DFT results

calcium orthostannate [Pbam, No. 55] | a hybrid's calculation of manganese's light (HSE06 ΔSCF on r2SCAN+U's structure, scaled to measurement) | photon energy of Mn(II) emission 1.758 eV
MgBe2Se3 [Cc] | a hybrid's calculation of manganese's light (HSE06 ΔSCF on r2SCAN+U's structure, scaled to measurement) | photon energy of Mn(II) emission 2.072 eV
Mg2ZnS3 [Cmc21, No. 36] | a hybrid's calculation of manganese's light (HSE06 ΔSCF on r2SCAN+U's structure, scaled to measurement) | photon energy of Mn(II) emission 2.189 eV
Ca6ZrO8 [Fm-3m, No. 225] | a hybrid's calculation of manganese's light (HSE06 ΔSCF on r2SCAN+U's structure, scaled to measurement) | photon energy of Mn(II) emission 2.102 eV
K2ZnAlF7 [Imma, No. 74] | a hybrid's calculation of manganese's light (HSE06 ΔSCF on r2SCAN+U's structure, scaled to measurement) | photon energy of Mn(II) emission 2.293 eV
olivine-type Mg2SnS4 | a hybrid's calculation of manganese's light (HSE06 ΔSCF on r2SCAN+U's structure, scaled to measurement) | photon energy of Mn(II) emission 1.703 eV